Computed values

[SCAN] AlNbO4 [Cmmm], [100] axis strained uniaxially by +3%: energy relative to the unstrained cell = 15.92 meV/atom, uniaxial stress, positive in tension = 16.84 GPa
[DFT (LDA)] MgY2SiN4 [I-42m]: hole mass (harmonic mean over directions) = 1.499 m_e
[LDA (VWN)] Ir7Zn [Fm-3m] (remark: doubtful): density of states within about 0.2 eV of the Fermi level = 0.764 states/eV per atom
[DFT (LDA)] WMoRhPt [Pmmm]: density of states within about 0.2 eV of the Fermi level = 0.686 states/eV per atom, mean Fermi velocity = 4.658 10⁵ m/s
[DFT (PBEsol)] SrAlGaB2O7 [R3]: formation energy = -2.6 eV per atom
[MACE-MPA-0 (machine-learned potential)] Mg2ScCu3 [P4/mmm]: shear modulus (Hill average) = 34.97 GPa, Young's modulus (Hill average) = 89.43 GPa, elastic constant C11 = 102.7 GPa, elastic constant C12 = 57.34 GPa, elastic constant C13 = 52.49 GPa, elastic constant C33 = 82.06 GPa
[DFT (r2SCAN)] GaAlN2 [R3m], +0.5% uniaxial strain along [11-20]: lattice constant a = 3.137 Å, lattice constant c = 15.36 Å, density = 4.729 g/cm³, mean distance to the nearest neighbour = 1.902 Å, shortest distance from N to its first shell of neighbours = 1.883 Å, longest distance from N to its first shell of neighbours = 1.962 Å
[DFT (r2SCAN)] C11b Cr2Al [I4/mmm]: formation energy = 0.0 eV per atom [experiment: formation enthalpy -32.7 kJ/mol (C11)]
[DFT (r2SCAN)] MgHfN2 [I41/amd], uniaxial ε_[100] = +3.6%, ε_⊥ = 0: mean distance to the nearest neighbour = 2.188 Å, shortest distance from Hf to its first shell of neighbours = 2.178 Å, longest distance from Hf to its first shell of neighbours = 2.284 Å
[r²SCAN+SOC] LuScCS [R3m]: formation energy = -1.6 eV per atom
[DFT (r2SCAN)] Na2MgZnSTe2 [Cm]: mean distance from the Na site to its 2 nearest neighbours = 2.854 Å
[DFT (PBEsol)] Ni2SiO4 [Fd-3m], -1.6% biaxial strain in the (110) plane (remark: without LO-TO splitting): highest zone-center phonon frequency = 821 cm⁻¹ [experiment: unstrained Ni2SiO4 (spinel, Fd-3m): highest zone-centre phonon 849 cm⁻¹ (Raman)]
[DFT (r2SCAN)] Zr8Pt2AgAu [I4/mmm]: lowest optical phonon at the zone centre (negative if imaginary) = 36.25 cm⁻¹
[r²SCAN+D4] CdHg3STe3 [Amm2], +0.8% biaxial strain in the (001) plane: volume = 33 Å³ per atom
[PET-MAD-S 1.6 (machine-learned potential)] wurtzite GaN, under +4.5% shear between [1-100] and [11-20] (remark: without LO-TO splitting): highest zone-center phonon frequency = 682 cm⁻¹ [experiment: unstrained GaN (P63mc): highest zone-centre phonon 692 cm⁻¹ (300 K, inelastic x-ray scattering)]
[r²SCAN+rVV10] Ge2STe3 [Cm]: calculated smallest direct gap = 0.296 eV
[DFT (r2SCAN)] TaW2 [Fd-3m]: formation energy = 0.1 eV per atom
[WC] BaAuIn5 [P4/mmm]: volume = 27 Å³ per atom
[DFT (PBEsol)] BaAu2 [P6/mmm]: volume = 27 Å³ per atom [experiment: volume 27.44 Å³/atom (diffraction)]
[r²SCANh] InAl4P5 [Imm2], +2.25% shear strain between [100] and [001]: calculated band gap = 2.2 eV
[DFT (PBEsol)] MgGa2Se4 [I-4]: long-wavelength refractive index (mean over directions) = 2.618
[PET-OMat-S (machine-learned potential)] Ti3NiCu8 [P-3m1] (remark: without LO-TO splitting): highest zone-center phonon frequency = 321 cm⁻¹
[DD-RSH-CAM] BeZnS2 [R3m], (0001) biaxial strain, ε = +0.8%: calculated smallest direct gap = 5.062 eV
[HSE12] Pt4Pd5Au3 [Cm]: volume = 16 Å³ per atom